[BLYP] dimorphite (As4S3) (#62) (remark: it relaxed far from the starting structure): volume per atom = 118 Å³/atom [experiment: volume 26.08 Å³/atom (diffraction)]
[vdW-DF2] V5Si3 (#140): volume per atom = 14 Å³/atom [experiment: volume 13.21 Å³/atom (diffraction)]
[r²SCANh] Ba3Dy2P4S16 (#60): volume per atom = 25 Å³/atom [experiment: volume 24.72 Å³/atom (293 K, diffraction)]
[AM05] Cd4As2I3 (Pa-3): volume per atom = 31 Å³/atom [experiment: volume 30.46 Å³/atom (diffraction)]
[GGA-PBEsol] magnesite (MgCO3) (#167): volume per atom = 9 Å³/atom [experiment: volume 9.31 Å³/atom (297 K, diffraction)]
[RPBE] HoNiSb (#216): volume per atom = 22 Å³/atom [experiment: volume 20.46 Å³/atom (diffraction)]
[rVV10] KH3Se2O6 (#60): volume per atom = 13 Å³/atom
[rev-vdW-DF2] wurtz-stannite AgCd2GaS4: volume per atom = 24 Å³/atom [experiment: volume 23.30 Å³/atom (293 K, diffraction)]
[rVV10] Rh2VSn (#139): volume per atom = 16 Å³/atom [experiment: volume 15.04 Å³/atom (diffraction)]
[r2SCAN meta-GGA] 2-MnP4: volume per atom = 15 Å³/atom [experiment: volume 14.61 Å³/atom (diffraction)]
[rVV10] K2Si4O9 wadeite: volume per atom = 12 Å³/atom [experiment: volume 12.00 Å³/atom (diffraction)]
[PBE0] monoclinic Na3AlF6: volume per atom = 12 Å³/atom [experiment: volume 11.79 Å³/atom (295 K, diffraction)]
[r²SCAN0] PbTaSe2 (P-6m2): volume per atom = 24 Å³/atom [experiment: volume 23.96 Å³/atom (diffraction)]
[GGA-PBE] Pd2ZrGa (#225): volume per atom = 17 Å³/atom
[vdW-DF-cx] sillenite-type Bi12GeO20: volume per atom = 16 Å³/atom [experiment: volume 15.82 Å³/atom (diffraction)]
[HSE06 hybrid DFT] CoB (#62): volume per atom = 7 Å³/atom [experiment: volume 7.86 Å³/atom (diffraction)]
[PBE0] NbAu2 (#191): volume per atom = 17 Å³/atom [experiment: volume 16.69 Å³/atom (diffraction)]
[SCAN] rock-salt TmAs (Fm-3m): volume per atom = 23 Å³/atom [experiment: volume 23.28 Å³/atom (diffraction)]
[revPBE] Cu3CdTi4O12 (#204): volume per atom = 11 Å³/atom [experiment: volume 10.09 Å³/atom (diffraction)]
[revPBE] β-CdTeO3 (#62): volume per atom = 17 Å³/atom [experiment: volume 14.95 Å³/atom (293 K, diffraction)]
[optB88-vdW] C15 NbCo2 (Fd-3m): volume per atom = 13 Å³/atom [experiment: volume 12.95 Å³/atom (diffraction)]
[PBE0] La3Se4 (#220): volume per atom = 27 Å³/atom [experiment: volume 26.56 Å³/atom (diffraction)]
[GGA-PBE] Heusler Mn2VGa (Fm-3m): volume per atom = 12 Å³/atom [experiment: volume 14.15 Å³/atom (diffraction)]
[r²SCAN, at 300 K with vibrations] smithsonite (ZnCO3) (R-3c): volume per atom = 9 Å³/atom [experiment: volume 9.39 Å³/atom (diffraction)]